Simulation summary

In the lab, CaSi (Cmcm) shows a resistivity of 61.8 μΩ cm (CrB type, 300 K, four-point van der Pauw) and a resistivity of 282 μΩ cm (polycrystal, 273 K).
Q: What does r2SCAN give for CrB-type CaSi?
A: The resistivity at 300 K with current parallel to a is 41 μΩ cm, the ρb(300 K) is 69 μΩ cm and the c-axis resistivity at 300 K is 24 μΩ cm.